Crystal	Space group	System	Method	Remark	Result	lab value
LiThNSe	R-3m	under +6.75% shear between [11-20] and [1-100]	DFT-r2SCAN	-	E_strain 11.93 meV per atom; shear component of the stress tensor 2.948 GPa	-
ZrPdAuSn	F-43m	-	DFT-r2SCAN	-	lowest q = 0 optical phonon frequency ν_opt (minus sign if imaginary) 79.78 1/cm	-
monoclinic wolframite scandium niobate	-	-	DFT-HSE06	-	theoretical band gap E_g 5.14 eV	optical gap = 4.8 eV (from a fit with excitons, not a Tauc plot, at room temperature, by diffuse reflectance, on a powder)
Z-phase TaCrN	-	-	DFT-HSE06	-	average volume per atom 10.9 Å3/atom	-
Sn3TiS2Se3	P3m1	-	rVV10	-	average volume per atom 25.8 Å3/atom	-
SrSiF6	R-3	-	r2SCAN+D3(BJ)-ATM	-	formation enthalpy -3.80 eV per atom	-
Mg4SeTe3	R3m	-0.8% biaxial strain in the (0001) plane	DFT-PBEsol	-	static k value 7.9	-
MgWO4	Cmcm	-	sX-LDA	-	theoretical minimum vertical band gap 5.988 eV	MgWO4 (wolframite, P2/c): band gap = 4.06 eV (direct, optical absorption)
Sc2S3	R-3	at 2 GPa	MACE-MPA-0 (machine-learned potential)	-	average volume per atom 21.1 Å3/atom	-
ordered Cd0.2Zn0.8S0.2Se0.8	R3m	-	DFT-PBEsol	-	C13 40.25 GPa; C33 118.2 GPa; C44 21.68 GPa; VRH Poisson's ratio 0.322; aggregate compressional wave velocity V_P 4.301 km s⁻¹; transverse wave speed c_T in a polycrystalline solid 2.202 km s⁻¹	-
ordered In0.2Al0.8P0.4As0.6	R3m	-	PET-OMat-S (machine-learned potential)	-	formation enthalpy -0.45 eV per atom	-
Ti4Ni3PtGe4	P-43m	-	DFT-PBEsol	-	average volume per atom 15.3 Å3/atom	-
Zr4CN3	P2/m	-	DFT-HSE06	-	mean density of states in a window of roughly ±0.2 eV centred on E_F 0.239 states/eV per atom	-
KNaSe	P4/nmm	-	GAM	-	C33 32.41 GPa; C44 10.37 GPa; VRH Poisson's ratio 0.257; aggregate compressional wave velocity V_P 3.609 km s⁻¹; transverse wave speed c_T in a polycrystalline solid 2.064 km s⁻¹; θ_D from elastic constants 217.7 K	-
ordered Sn0.2Ge0.6Si0.2	Imm2	-	DFT-r2SCAN	-	average volume per atom 24.5 Å3/atom	-
SrCaNBr	R-3m	-	DD-PBE0	-	theoretical band gap E_g 3.72 eV	-
Ta4TiC2N3	P3m1	-	DFT-PBEsol	-	formation enthalpy -0.95 eV per atom	-
SrLa2S2F4	I4/mmm	-	SevenNet-0+D3(BJ) (machine-learned potential)	without LO-TO splitting	maximum zone-center phonon frequency (no LO-TO splitting) 347 1/cm	-
AlIn3N2PAs	P1	-3% axial strain in the [001] direction	DFT-r2SCAN	-	E_strain 6.604 meV per atom; uniaxial stress (tension positive) -3.597 GPa	-
CaSF	C2/m	-	PET-MAD-S 1.6 (machine-learned potential)	without LO-TO splitting	maximum zone-center phonon frequency (no LO-TO splitting) 473 1/cm	-
ordered Mg0.75Zn0.25O	P-6m2	under an applied pressure of 3 GPa	DFT-PBEsol	-	lowest q = 0 optical phonon frequency ν_opt (minus sign if imaginary) 150.8 1/cm; direction-averaged lattice contribution to the thermal conductivity at 300 K 32.64 W/m-K; 300 K lattice thermal conductivity (LTC) transverse to the c axis 28.89 W/m-K; c-axis lattice thermal conductivity at 300 K 40.12 W/m-K; directionally averaged lattice thermal conductivity at 300 K without isotope scattering 34.04 W/m-K	-
TiRh	Cmmm	-	DFT-PBEsol	-	average volume per atom 14.4 Å3/atom	TiRh (P4/mmm): volume = 14.60 Å³/atom (diffraction)
TaNb2W3	Amm2	-	DFT (LDA)	-	mean density of states in a window of roughly ±0.2 eV centred on E_F 0.667 states/eV per atom	-
ordered InAs0.4Sb0.6	R3m	under biaxial strain of +1.5% in the (11-20) plane	BEEF-vdW	-	E_strain 3.302 meV per atom; average in-plane normal stress (+ tensile, − compressive) 1.037 GPa	-
argutite (germanium dioxide)	-	-	DFT-PBEsol	-	average volume per atom 9.4 Å3/atom	volume = 9.26 Å³/atom (diffraction)
Sr2Sc3InO8	Cm	+2.25% equibiaxial strain in (100), other strain components zero	r2SCAN+SOC	-	E_strain 13.70 meV per atom; average in-plane normal stress (+ tensile, − compressive) 7.246 GPa	-
MgYRhCu	F-43m	-	PET-OMat-S (machine-learned potential)	-	formation enthalpy -0.42 eV per atom	-
FrOsF6	R-3m	-	DFT-PBEsol	-	average volume per atom 19.7 Å3/atom	-
YZnNS	R-3m	-	DFT (LDA)	-	average volume per atom 16.4 Å3/atom	-
Co3GeAl2	P4/mmm	-	DFT-HSE06	without LO-TO splitting	maximum zone-center phonon frequency (no LO-TO splitting) 362 1/cm	-
KNaCa2Cl2Br4	Amm2	-	DFT-PBEsol	-	hole effective mass m_h* harmonically averaged over directions 1.298 mₑ; Voigt–Reuss–Hill shear modulus 9.11 GPa; Young's modulus (Voigt–Reuss–Hill average) 23.91 GPa; ω_max(Γ) of the simulation cell 236.5 1/cm; ΔH_mix relative to KCaClBr2 (Cmcm) and NaCaClBr2 (Cmcm) 2.273 meV per atom; VRH Poisson's ratio 0.312	-
Pb2SnSe2Te	Immm	-	DFT-PBEsol	doubtful: it relaxed to a cell whose proportions differ from the given one's by over 8%	average volume per atom 29.3 Å3/atom	-